Simulation summary

rhombohedral C2Ge2Si3Zr (R3m, #160) was studied in PET-OMat-S (machine-learned potential), where its cell volume per atom equals 15.2 A^3/atom.

Within PET-MAD-S 1.6 (machine-learned potential), Ag7In3 (P3m1) (-0.8% uniaxial strain along [0001]) is found to have a cell volume per atom of 19.5 A^3/atom.

Within r2SCAN, orthorhombic Hf2O8TiZr (Pmm2, #25) (at 4.5 GPa) is found to have a cell volume per atom of 10.6 A^3/atom.

cinnabar-type cadmium telluride (P3221, #154) was studied in LDA+U+SOC, where its cell volume per atom equals 29.3 A^3/atom. Experiment gives CdTe (F-43m) a volume of 34.01 Å³/atom (diffraction).